Calculated properties

formula	symmetry	system	measured	method	atomic volume [Å3/atom]
BiNbO₄	C2/c, no. 15	+1% biaxial strain in the (001) plane	unstrained BiNbO4 (P-1): volume = 13.55 Å³/atom (diffraction)	MACE-MPA-0 (machine-learned potential)	13.7
InNbO₄	Cmcm, no. 63	-	InNbO4 (P2/c): volume = 11.96 Å³/atom (diffraction)	PET-OMat-S+D3(BJ) (machine-learned potential)	15.1
La2Ni2GeP	P-6m2	-	-	DFT-r2SCAN	20.2
Ta₂CrIr	P4/mmm, no. 123	-	-	DFT-r2SCAN	15.3
NiAs-type ScTe	P63/mmc	-1.5% uniaxial strain along [11-20]	-	DFT (LDA)	23.8
D022 HfAl₃	-	-	-	OFR2	16.8
V₂Ru₅Ir	Amm2, no. 38	-	-	r2SCAN+D3(BJ)-ATM	13.4
Ga₂S₂Se	Imm2, no. 44	-	-	DFT (LDA)	21.5
In5NP2As2	R3m	at 2 GPa	-	DFT-r2SCAN	24.0
KIrS₂	R3̄m, no. 166	-	-	optB88-vdW	20.1
AgInGeO₄	I4̄, no. 82	-	-	DFT-r2SCAN	16.4
Mg₂Ga₂O₅	R3m, no. 160	-	-	HSE12	10.8